Computed values

Within DFT-HSE06, TiS (P-6m2) (at 16 GPa) is found to have an average volume per atom of 13.2 A^3/atom. In the lab, TiS (R-3m) at ambient pressure shows a volume of 14.86 Å³/atom (diffraction). Within WC, Rb₂GeCl₄ (#12) is found to have an average volume per atom of 29.0 A^3/atom. Ca₆HfS₈ (#225) (uniaxially strained by +1.5% along [111]) was studied in DFT-HSE06, where its average volume per atom equals 24.3 A^3/atom. Within DFT-r2SCAN, Mg2Ta2O7 (C2/m) (-1% uniaxial strain along [100]) is found to have an average volume per atom of 13.5 A^3/atom. B1 BaS was studied in DFT-HSE06, where its average volume per atom equals 32.9 A^3/atom. As measured, it has a volume of 32.58 Å³/atom (diffraction). Fe₃GeO₄ (#121) (under 6 GPa pressure) was studied in DFT-r2SCAN (remark: not the ground state), where its average volume per atom equals 12.3 A^3/atom. Within DFT-PBEsol, TiNbMoCu (#47) (+1% (001) biaxial strain) is found to have an average volume per atom of 15.3 A^3/atom. Within DFT-PBEsol, Zr8Co2N (C2/m) is found to have an average volume per atom of 18.2 A^3/atom. CuRh₅Al₉ (#146) (under 9 GPa pressure) was studied in DFT-r2SCAN, where its average volume per atom equals 14.4 A^3/atom. Mg₅Y₃ (#139) was studied in SOGGA11, where its average volume per atom equals 27.9 A^3/atom. NiVO₄ (#74) (-1.2% (001) biaxial strain) was studied in DFT-PBEsol (remark: doubtful), where its average volume per atom equals 9.2 A^3/atom. C49 ZrSi₂ (-1% (010) biaxial strain) was studied in DFT-PBEsol, where its average volume per atom equals 16.1 A^3/atom. Experiment gives unstrained ZrSi2 (Cmcm) a volume of 16.79 Å³/atom (diffraction).